When Ni₂GeSi (No. 31) (under uniaxial strain of +1.5% in the [001] direction) is calculated with PET-MAD-S 1.6 (machine-learned potential), the mean atomic volume is 12.7 Å³/atom. We ran PET-OMAD-S (machine-learned potential) on Ag₃Cu₃Sn₂ (No. 25) (under biaxial strain of -2% in the (001) plane) and found that its mean atomic volume is 15.8 Å³/atom. We ran optB88-vdW on In₂PSb (No. 156) and found that its mean atomic volume is 31.7 Å³/atom. We ran SevenNet-0 (machine-learned potential) on Ge3Si (R-3m) (+1% biaxial strain in the (0001) plane) and found that its mean atomic volume is 23.0 Å³/atom. When AlInN₂ (No. 156) is calculated with DFT (PBE), the mean atomic volume is 13.3 Å³/atom. When Sr₂CuO₂Br (No. 166) is calculated with PBE+U, the mean atomic volume is 22.7 Å³/atom. As measured, Sr2CuO2Br (R-3m) has a volume of 22.21 Å³/atom (diffraction). We ran PET-MAD-S 1.6 (machine-learned potential) on Ga₃AlN₄ (No. 8) (Cm-type order, 33% pairs of dissimilar atoms) and found that its mean atomic volume is 11.1 Å³/atom. When In₂Ga₃AlN₆ (No. 156) is calculated with GFN1-xTB (tight binding), the mean atomic volume is 14.2 Å³/atom. When NaZnCO₃F (No. 187) (under an applied pressure of 6 GPa) is calculated with DFT-LDA, the mean atomic volume is 10.0 Å³/atom. We ran DFT (PBEsol) on cubic Mn₃Ga (No. 225) and found that its mean atomic volume is 11.6 Å³/atom. When Bi₂Sc₂Se₃Te₃ (No. 8) (under an applied pressure of 1.5 GPa) is calculated with MACE-MPA-0+D3(BJ) (machine-learned potential), the mean atomic volume is 25.7 Å³/atom. We ran PET-OMat-S (machine-learned potential) on Pt₃NiGeSi₃ (No. 6) (under an applied pressure of 4 GPa) and found that its mean atomic volume is 14.6 Å³/atom.